{"compound": "La-Pt-Au compound La2PtAu", "space_group": "Amm2", "system": "(010) slab, 3.9 Å thick", "method": "DFT (PBEsol)", "density of states within about 0.2 eV of the Fermi level [states/eV per atom]": 1.007}
{"compound": "3R-GaSe", "system": "isolated sheet, 3-layer", "method": "PBE0@PBE", "ionization energy [eV]": 6.0, "experiment": "GaSe (P-6m2): ionisation energy = 5.4 eV (ultraviolet photoemission in ultrahigh vacuum)"}
{"compound": "RbCs3Br2I2", "space_group": "R-3m", "method": "DFT (PBEsol)", "electron effective mass [electron masses]": 0.36}
{"compound": "Al3NPAs(11-20) slab", "space_group": "P3m1", "system": "7.3 Å thick", "method": "DFT (r2SCAN)", "ionization energy [eV]": 5.5}
{"compound": "GaInNAs", "space_group": "P3m1", "system": "neutral arsenic vacancy defect (next to 4 In), 32-atom cell, chemical potentials of the pure elements", "method": "DFT (PBEsol)", "remark": "doubtful", "formation energy [eV]": 0.1}
{"compound": "chromium oxide CrO3", "space_group": "Ama2", "method": "LDA+U", "computed widest gap near the Fermi level [eV]": 2.029, "computed gap between filled and empty levels [eV]": 2.029, "experiment": "band gap = 2.0 eV"}
{"compound": "Ga4TeSe2S", "space_group": "P3m1", "method": "optB88-vdW", "computed gap between filled and empty levels [eV]": 0.037}
{"compound": "calcium tin telluride CaSnTe2", "space_group": "P4/mmm", "method": "DFT (PBEsol)", "density [g/cm³]": 5.465, "mean distance to the nearest neighbour [Å]": 3.150, "mean distance from Sn to its 6 nearest neighbours [Å]": 3.157, "mean distance from Ca to its 6 nearest neighbours [Å]": 3.157}
{"compound": "Mn-Fe-Pt-Ni compound MnFe2Pt3Ni6", "space_group": "Pmm2", "system": "lithium substituting for nickel (site 1 of 6), doped with 16.7% lithium", "method": "SCAN", "density of states within about 0.4 eV of the Fermi level [states/eV per atom]": 0.517, "spin polarisation near the Fermi level [%]": -34.99, "net spin moment of the cell [μB]": 14.54, "largest spin moment on one atom [μB]": 3.780}
{"compound": "Cu-Ga-Al compound CuGaAl", "space_group": "F-43m", "method": "DFT (PBEsol)", "lattice constant a [Å]": 5.732, "density [g/cm³]": 5.651, "mean distance to the nearest neighbour [Å]": 2.482, "shortest distance between two atoms [Å]": 2.482}
{"compound": "BaCd2P2", "space_group": "P-3m1", "system": "(10-11) surface, 6.9 Å film", "method": "DFT (r2SCAN)", "ionization energy [eV]": 3.7}
{"compound": "SnSi2Ge3", "space_group": "P3m1", "system": "indium substituting for tin, substitution level 1/4", "method": "DFT (PBEsol)", "lattice constant a [Å]": 4.017, "lattice constant c [Å]": 10.06, "mean distance from the doped site to its 4 nearest neighbours [Å]": 2.568, "change in volume per atom [%]": -0.522}
{"compound": "TaMoSSe3", "space_group": "P3m1", "system": "As substituting for S, 1 in 4", "method": "r2SCAN+D3(BJ)", "density of states within about 0.4 eV of the Fermi level [states/eV per atom]": 0.343}
{"compound": "Ir-Co-Al compound IrCoAl2", "space_group": "Fm-3m", "system": "(110) slab, 8.3 Å thick", "method": "DFT (LDA)", "density of states within about 0.2 eV of the Fermi level [states/eV per atom]": 0.631}
{"compound": "BaSrTi2O6", "space_group": "P4mm", "system": "N substituting for O (site 3 of 4), 1 in 18", "method": "DFT (PBEsol)", "computed widest gap near the Fermi level [eV]": 0.968, "computed gap between filled and empty levels [eV]": 0.000, "experiment": "Ba0.5Sr0.5TiO3 (alloy, Pm-3m): optical gap = 3.2 eV (film, spin-coated at 8000 rpm on Si(100), annealed 850 C, reflectance Tauc plot)"}
{"compound": "hafnium zirconium nitride HfZr2N3", "space_group": "Immm", "system": "(001) slab, 4.8 Å thick", "method": "vdW-DF-cx", "remark": "doubtful: it includes the strain energy of another functional's geometry", "surface energy [J/m²]": 3.2}